DFT results

Task: estimate the DFT (r2SCAN) result for Co2Ga4Ni3 (space group P-31m).
Answer: formation energy -0.27 eV per atom

Task: estimate the r2SCAN+rVV10 result for disodium hexachlorostannate (space group R-3).
Answer: formation energy -1.66 eV per atom

Task: estimate the DFT (r2SCAN) result for KSb4F13 (space group I-4).
Answer: formation energy -2.59 eV per atom

Measurements on K2PtF6 (P-3m1) find a formation enthalpy of -2055 kJ/mol (at 298 K, by solution calorimetry).
Task: estimate the r2SCAN+rVV10 result for potassium hexafluoroplatinate (space group P-3m1).
Answer: formation energy -2.41 eV per atom

Task: estimate the DFT (r2SCAN) result for Ba4Cd2Pd11 (space group C2/m).
Answer: formation energy -0.45 eV per atom

Q: What does DFT (r2SCAN) give for rhodium orthovanadate (space group Pnma)?
A: The formation energy is -1.86 eV per atom.

Q: What does DFT (PBEsol) give for PuPd2 (space group I4/mmm)?
A: The formation energy is -0.29 eV per atom.

Task: estimate the r2SCAN+rVV10 result for Cs2F6Te (space group P31c).
Answer: formation energy -2.71 eV per atom

Q: What does DFT (r2SCAN) give for BaCu5Se4 (space group I-4)?
A: The formation energy is -0.61 eV per atom.

Task: estimate the DFT (r2SCAN) result for NO4PSr3 (space group Fmm2).
Answer: formation energy -2.69 eV per atom

Task: estimate the r2SCAN+rVV10 result for Sr4Y6Pt7Si3 (space group Amm2) (no spin).
Answer: formation energy -0.99 eV per atom

Q: What does r2SCAN+rVV10 give for CsInI2 (space group R-3m)?
A: The formation energy is -1.09 eV per atom.